- Ga2TeSe [P-3m1]: HSE12s (remark: doubtful: the result may owe much to the strain of another method's geometry) calculated band gap 1.07 eV [measured: GaTe0.5Se0.5 (alloy, monoclinic, C2/m): band gap = 1.8 eV (nanostructure, photoluminescence)]
- BaGe3Te4 [Pm], +0.75% biaxial strain in the (100) plane: B3LYP calculated band gap 1.42 eV